DFT results

AuCu2I3 (P3m1), -2.4% uniaxial strain along [11-20] by PET-OMat-S (machine-learned potential) => mean atomic volume 30 Å3/atom
hexagonal alpha-aluminium sulfide by DFT-PBE => mean atomic volume 22 Å3/atom
BeHg3Zn2S6 (Cm, No. 8) by DFT-r2SCAN => mean atomic volume 22 Å3/atom
MnNi3 (Pm-3m, No. 221), -1.6% biaxial strain in the (110) plane by MACE-MPA-0 (machine-learned potential) => mean atomic volume 11 Å3/atom [observed: unstrained MnNi3 (Pm-3m): volume = 11.60 Å³/atom (diffraction)]
Sn2SSe (Pmn21), at 2 GPa by DFT (LDA) => mean atomic volume 23 Å3/atom
MgS (P63mc) by DFT-PBEsol => mean atomic volume 23 Å3/atom [observed: MgS (Fm-3m): volume = 17.61 Å³/atom (diffraction)]
IrCu3Al8 (C222, No. 21) by MACE-MPA-0 (machine-learned potential) => mean atomic volume 15 Å3/atom
hafnium monosilicide (P63/mmc, No. 194), started as wurtzite by DFT-PBE => mean atomic volume 24 Å3/atom [observed: HfSi (Pnma): volume = 16.97 Å³/atom (diffraction)]
B2 CoAl (Pm-3m), +0.5% biaxial strain in the (001) plane by CHGNet 0.3.0 (machine-learned potential) => mean atomic volume 12 Å3/atom
V2Te3 (R-3, No. 148), +1% biaxial strain in the (0001) plane by DFT-PBE => mean atomic volume 25 Å3/atom
W3MoS8 (Pmm2), -0.5% biaxial strain in the (010) plane by PBE+D3(BJ) => mean atomic volume 17 Å3/atom
Pb2SSe (Pmmn), at 1.5 GPa by optB88-vdW => mean atomic volume 29 Å3/atom